Task: estimate the PBE+D3 result for a sheet of β-GaSe (space group P63/mmc) (1 layer).
Answer: valence band maximum below the vacuum level 5.83 eV
When GaSe (phase not stated) is measured, the ionisation energy is 5.4 eV.

Task: estimate the PBE result for Al3ScO6(10-10) surface (space group #164) (slab thickness = 10.9 Å).
Answer: valence band maximum below the vacuum level 6.20 eV

Q: What does LDA give for Zn2Cd2MgTe5(11-20) surface (space group #160) (slab thickness = 6.7 Å)?
A: The valence band maximum below the vacuum level is 5.47 eV.

Task: estimate the PBE result for BiAgS2(11-20) surface (space group #166) (slab thickness = 4.0 Å).
Answer: valence band maximum below the vacuum level 4.72 eV

Task: estimate the LDA result for the (11-20) surface of Ga3P2As (space group P3m1) (3.9 Å film).
Answer: valence band maximum below the vacuum level 5.66 eV

Q: What does PBEsol give for pyrite-type ZnSe2(110) surface (space group #205) (slab thickness = 8.8 Å)?
A: The valence band maximum below the vacuum level is 5.18 eV.

Q: What does revPBE give for HfSiO4(100) surface (space group #31) (slab thickness = 6.0 Å)?
A: The valence band maximum below the vacuum level is 6.88 eV.

Task: estimate the PBEsol result for BaNCSCl(010) surface (space group #11) (slab thickness = 9.1 Å).
Answer: valence band maximum below the vacuum level 5.72 eV

Task: estimate the LDA result for a 2D sheet of alpha-GeSe (space group #62) (4 monolayers).
Answer: valence band maximum below the vacuum level 4.74 eV
In experiments on GeSe (orthorhombic (GeS-type, Pnma)), the ionisation energy is 5.47 eV (photoemission).

Task: estimate the PBEsol result for the (11-20) surface of wurtzite AgBr (space group P63mc) (13.1 Å film).
Answer: valence band maximum below the vacuum level 6.12 eV
As measured, AgBr (Fm-3m) has an ionisation energy of 6 eV (photoemission threshold).

Task: estimate the PBE result for a (10-10) film of Al6C3SeS2 (about 10 Å thick ({11-20} on the underlying hexagonal axes), with In for the outermost Al).
Answer: valence band maximum below the vacuum level 4.43 eV

Task: estimate the PBE result for the (100) surface of cotunnite-type CaH2 (space group Pnma) (11.8 Å film).
Answer: valence band maximum below the vacuum level 5.36 eV

Q: What does HSE06 give for rutile SnO2(001) surface (space group #136) (slab thickness = 4.9 Å)?
A: The valence band maximum below the vacuum level is 7.41 eV.
When SnO2 (rutile, P42/mnm) is measured, the ionisation energy is 8.5 eV.

Task: estimate the PBEsol result for a 2D sheet of Mo2WS6 (space group #8) (2 monolayers) (remark: doubtful).
Answer: valence band maximum below the vacuum level 5.47 eV

Q: What does LDA give for SnSi2CGe2(100) surface (space group #44) (slab thickness = 3.8 Å)?
A: The valence band maximum below the vacuum level is 5.15 eV.

Task: estimate the PBEsol result for Cu2O(111) surface (space group #224) (slab thickness = 12.2 Å).
Answer: valence band maximum below the vacuum level 4.78 eV
When it is measured, the ionisation energy is 5.62 eV (cuprite, simple cubic, (111) face, 300 K, photoemission with 6 eV laser light).